{"compound": "SrCaTi4O10", "space_group": "P1", "system": "-1% biaxial strain in the (100) plane", "method": "WC", "mean electron mass [m_e]": 1.20}
{"compound": "MgNbFe2", "space_group": "Fm-3m", "method": "RPA@PBEsol", "remark": "doubtful: it includes the strain energy of another functional's geometry", "energy of formation [eV/atom]": 0.18}
{"compound": "Ni2CoCuIn2", "space_group": "P3m1", "method": "vdW-DF2", "density of states within about 0.2 eV of the Fermi level [states/eV per atom]": 0.626, "spin polarisation near the Fermi level [%]": -3.50, "largest spin moment on one atom [μB]": 0.506}
{"compound": "HfFe4Al8", "space_group": "I4/mmm", "system": "at 2.5 GPa", "method": "DFT (PBEsol)", "change in volume [%]": -1.635}
{"compound": "GeH2I2", "space_group": "C2/m", "method": "hybrid DFT (HSE06)", "calculated band gap [eV]": 2.79}
{"compound": "TaSn2PtS8", "space_group": "P2/m", "method": "r²SCAN+rVV10", "energy of formation [eV/atom]": -0.66}
{"compound": "CaAuSb", "space_group": "P6_3mc", "system": "+2.4% biaxial strain in the (10-10) plane, other dimensions held", "method": "DFT (PBEsol)", "energy relative to the unstrained cell [meV/atom]": 10.86, "mean in-plane stress, positive in tension [GPa]": 2.900}
{"compound": "MgZn3Hg2Te6", "space_group": "C2", "method": "DFT (PBEsol)", "mean electron mass [m_e]": 0.06}
{"compound": "TaIr2", "space_group": "Fd-3m", "method": "DFT (PBEsol)", "remark": "without LO-TO splitting", "top optical phonon [cm-1]": 298}
{"compound": "Rb2PdPtO4", "space_group": "Amm2", "method": "DFT (PBEsol)", "calculated band gap [eV]": 0.00}
{"compound": "NaCuSe", "space_group": "Cmme", "system": "+1% biaxial strain in the (001) plane", "method": "DFT (r2SCAN)", "remark": "doubtful: it relaxed to a cell whose proportions differ from the given one's by over 8%", "volume [Å³/atom]": 24.7, "experiment": "unstrained NaCuSe (P4/nmm): volume = 19.11 Å³/atom (diffraction)"}
{"compound": "Pb2NbN3", "space_group": "C2/c", "method": "DFT (PBEsol)", "energy of formation [eV/atom]": -0.16}
{"compound": "PbTi2SnO6", "space_group": "Fm-3m", "system": "at 2 GPa", "method": "WC", "calculated band gap [eV]": 1.21}
{"compound": "In3Al3P2As4", "space_group": "P3m1", "system": "+1.5% biaxial strain in the (0001) plane", "method": "PBEsol+D3(BJ)", "hole mass (harmonic mean over directions) [m_e]": 0.153}
{"compound": "Cs2PbF2Cl4", "space_group": "I4/mmm", "method": "DFT (PBEsol)", "volume [Å³/atom]": 29.1}
{"compound": "Hf5Se4", "space_group": "I4/m", "method": "optB88-vdW", "volume [Å³/atom]": 21.2}